Simulation summary

Crystal & Symmetry & Case & Method & Remark & Result & experiment \\
\hline
PrRuSi$_2$ & P2$_1$/m, no. 11 & - & SevenNet-0 (machine-learned potential) & - & cell volume per atom 18.8 Å^3/atom & volume 18.32 Å³/atom (diffraction) \\
Ti3MoRu2 & P4/mmm & Fe substituting for Ru, 1 in 8 & LDA & doubtful: it includes the strain energy of another functional's geometry & energy of substitution 0.62 eV & - \\
BaSi$_2$ & P4$_3$32, no. 212 & Si-site As, 1 in every 16 substituted & r²SCAN & - & lattice parameter a 6.765 angstrom; average nearest-neighbor distance at the 3-coordinate dopant site 2.601 angstrom; ΔV/V (per-atom volumes) 1.116 % & - \\
Mg$_3$Zr$_2$ & R-3m, no. 166 & Zr-site Hf, 1 in every 14 substituted & AM05 & doubtful: it includes the strain energy of another functional's geometry & energy of substitution 0.01 eV & - \\
Cs$_3$Te$_2$Se$_2$ & P-1, no. 2 & - & r²SCAN & - & mean density of states in a window of roughly ±0.2 eV centred on E$_F$ 0.163 states/eV per atom & - \\
Ca$_2$AuGa & P4/mmm, no. 123 & - & PET-OMat-S (machine-learned potential) & - & cell volume per atom 24.5 Å^3/atom & - \\
Co$_3$Si(010) surface & Cmcm, no. 63 & 11.0 Å thick layer & r²SCAN+rVV10 & - & electron work function 4.89 eV & - \\
FeCoSb4 & P2/m & (110) surface, 5.6 Å film & LDA & - & mean density of states in a window of roughly ±0.2 eV centred on E$_F$ 0.626 states/eV per atom; maximum spin magnetic moment on a single atom 0.004 μB & - \\
Pd$_2$AuSnSb & P3m1, no. 156 & neutral missing Sb atom, 30-atom supercell, referenced to the pure elements & BEEF-vdW & doubtful: it includes the strain energy of another functional's geometry & E$_{form}$ 0.98 eV & - \\
Ta$_2$TiSiC$_4$(11-20) surface & P3m1, no. 156 & 6.5 Å thick layer & HISS & doubtful: it includes the strain energy of another functional's geometry & surface energy γ 2.15 J/m2 & - \\
Mg$_{14}$InSn & P4/mmm, no. 123 & - & GGA-PBEsol & - & mean density of states in a window of roughly ±0.4 eV centred on E$_F$ 0.415 states/eV per atom & - \\
BaPdSn3 & - & (100) film, about 10 Å thick, with Ni for the outermost Pd & GGA-PBEsol & doubtful & mean density of states in a window of roughly ±0.2 eV centred on E$_F$ 0.544 states/eV per atom & - \\
hexagonal diamond Si & P63/mmc & (10-11) surface, 4.4 Å film, hydrogen-capped & r²SCAN & - & VBM depth below vacuum 5.26 eV & - \\
AlB2PAs2 & Imm2 & - & GGA-PBEsol & - & bulk modulus K 116 GPa & - \\
SrCuMnSe$_3$ & Cmcm, no. 63 & - & MACE-MPA-0 (machine-learned potential) & - & ΔH$_f$ -0.89 eV/atom & - \\
Mg8AuAl2 & Immm & (001) surface, 14.3 Å film & rev-vdW-DF2 & doubtful & mean density of states in a window of roughly ±0.2 eV centred on E$_F$ 0.389 states/eV per atom & - \\
Pb2CdSnTe4 & P4mm & - & r²SCAN & - & lattice parameter a 4.534 angstrom; unit cell dimension c 12.71 angstrom & - \\
Nb3Au2 & I4/mmm & Li substituting for Au, 1 in 10 & PET-OMAD-S (machine-learned potential) & - & energy of substitution 0.53 eV & - \\
Pt$_2$Ni$_8$Ga(110) surface & C2/m, no. 12 & 6.9 Å thick layer & HSE & - & magnetization M 0.71 Bohr magnetons per atom & - \\
In$_4$GaBAs$_6$ & P1, no. 1 & neutral antisite Ga on the In sublattice (site 1 of 4), 36-atom supercell & sX-LDA & - & computed energy gap between occupied and unoccupied states 0.057 eV & - \\
Ti$_2$NiP & P2$_1$/m, no. 11 & - & MACE-MPA-0 (machine-learned potential) & - & ΔH$_f$ -0.90 eV/atom & - \\
La$_2$O$_3$(0001) surface & R-3c, no. 167 & 10.3 Å thick layer & r²SCAN+D4 & - & surface energy γ 1.17 J/m2 & - \\
MnRu2Sn & Fm-3m & - & GGA-PBEsol & not the ground state & mean density of states in a window of roughly ±0.2 eV centred on E$_F$ 0.748 states/eV per atom; average v$_F$ 2.753 10⁵ m/s; spin polarisation near the Fermi level 90.36 %; maximum spin magnetic moment on a single atom 3.119 μB & ordered moment 3.4 μB (for Mn, 15 K, neutron powder diffraction) \\
Mn$_2$NiO$_8$ & - & Mn-site Fe in a sheet, 1 in every 6 substituted & GGA-PBEsol & doubtful & energy of substitution 2.16 eV & - \\
Mg2Nb2O7 & C2/m & (010) surface, 4.4 Å film & HSE & - & computed band gap 5.29 eV & - \\
Na2CdGeSe4 & I-4 & neutral Na-on-Cd antisite, 32-atom cell, from the pure elements & r²SCAN & doubtful: it includes the strain energy of another functional's geometry & E$_{form}$ 0.81 eV & - \\
mitrofanovite Pt$_3$Te$_4$ & - & Pt-site Ir (next to 3 Pt and 3 Te), 8.33% Ir doping & r²SCAN & - & mean density of states in a window of roughly ±0.4 eV centred on E$_F$ 0.333 states/eV per atom & - \\
ordered AlSb$_{0.5}$P$_{0.5}$ & P-4m2, no. 115 & - & GGA-PBEsol & - & cell volume per atom 24.6 Å^3/atom & - \\
ZrS(100) surface & P4/nmm, no. 129 & 16.1 Å thick layer & MS1 & - & mean density of states in a window of roughly ±0.2 eV centred on E$_F$ 0.491 states/eV per atom & - \\
In$_2$ZrI$_6$ & R-3, no. 148 & sheet, layer count 1 & r²SCAN & - & VBM depth below vacuum 5.69 eV & - \\
ScZrSi & P-62m & neutral Sc-on-Si antisite (next to 6 Sc and 3 Zr), 27-atom cell, from the pure elements & r²SCAN+SOC & doubtful: it includes the strain energy of another functional's geometry & E$_{form}$ 3.73 eV & - \\
Sn2Ge3 & Cm & Pb substituting for Sn (next to 3 Ge and 1 Sn), 1 in 12 & r²SCAN+rVV10 & - & mean density of states in a window of roughly ±0.4 eV centred on E$_F$ 0.075 states/eV per atom & - \\